DFT results

According to rVV10, Hg2AsI2 (P-1) (remark: without LO-TO splitting) has a highest-frequency Γ mode without LO–TO splitting of 225 cm⁻¹.
According to DFT-r2SCAN, Sc3Pd2Ni (P4/mmm) (-3% uniaxial strain along [110]) has a lattice constant a of 3.189 Å, a c of 10.00 Å, a crystal density of 6.640 g/cm^3, an average distance from each atom to its closest neighbor of 2.744 Å, a minimum first-shell distance around Sc of 2.697 Å and a longest Sc–X distance (X = first-shell neighbor) of 3.455 Å.
At the mBEEF level, VHfCN (#109) shows an average DOS within approximately ±0.2 eV of the Fermi level of 0.508 states/eV per atom.
According to rev-vdW-DF2, BaSe3 (#127) has an atomic volume of 27.8 Å³/atom. In the lab, BaSe3 (P-421m) shows a volume of 28.15 Å³/atom (diffraction).
According to DFT-r2SCAN, InAl4As4Sb (#44) has a me* of 0.19 m0.
At the PBEsol+D3(BJ) level, AlB2As3 (#44) shows a calculated smallest direct gap of 0.554 eV.
According to DFT-r2SCAN, ScTiW4 (#216) (using the ScTiFe4 cell parameters) has a minimum optical phonon frequency ω_min at the Γ point (imaginary modes negative) of 124.3 cm⁻¹.
According to DFT (LDA), NbHfS4 (#187) has a single-crystal elastic constant C33 of 59.81 GPa, a single-crystal elastic constant C44 of 5.36 GPa and a Poisson's ratio (Voigt–Reuss–Hill average) of 0.329.